Cs2TlBiBr6 (C2/m, no. 12) by the RPA on formation and cohesion (on PBEsol's orbitals) => formation energy in the random phase approximation -1.36 eV/atom, cohesive energy E_coh from ACFDT-RPA 2.56 eV/atom
tetragonal KO2 by PBE => formation energy from the elements -0.9 eV/atom; vs experiment: formation enthalpy -284.93 kJ/mol, or -0.98437 eV/atom (298 K)
PbCo2H3O2(PO4)2 (P-1, no. 2) by r2SCAN+U => net magnetization 0.0 μB per atom
CsLaCdTe3 (Cmcm) by PBE => atomic volume 42 Å3/atom; vs experiment: volume 39.28 Å³/atom (293 K, diffraction)